Computed values

## Zn3BeTeS3 (R3m)
rSCAN results
atomic volume: 20 Å^3/atom

## AlIn2Se4 (I-4)
PBEsol results
atomic volume: 28 Å^3/atom

## Sc5PSe4 (I4/m), uniaxial strain ∥ [100]: +0.8%
MACE-MPA-0 (machine-learned potential) results
atomic volume: 20 Å^3/atom

## Mg4KPAs2 (P4/mmm)
OFR2 results
atomic volume: 24 Å^3/atom

## Sn2Ca4S3O5 (Pm), under biaxial strain of +0.5% in the (001) plane
r2SCAN results
atomic volume: 18 Å^3/atom

## GaAgTe2 (I-42d)
MS0 results
atomic volume: 30 Å^3/atom
observed: volume = 29.51 Å³/atom (diffraction)

## SnCa2O4 (Pbam)
PET-MAD-S 1.6 (machine-learned potential) results
atomic volume: 13 Å^3/atom
observed: volume = 13.02 Å³/atom (diffraction)

## GaRu2Mn (R-3m)
r2SCAN results
atomic volume: 13 Å^3/atom

## CdAuTlS2 (P2/c)
PBEsol results
atomic volume: 25 Å^3/atom

## Al4MnLa (Pmma)
PBEsol results
atomic volume: 18 Å^3/atom

## SnGa2ZnO6 (R3)
MACE-MPA-0 (machine-learned potential) results
atomic volume: 11 Å^3/atom

## Pd2Ge (P4/nmm), under biaxial strain of +1.2% in the (001) plane
PET-MAD-S 1.6 (machine-learned potential) results
atomic volume: 16 Å^3/atom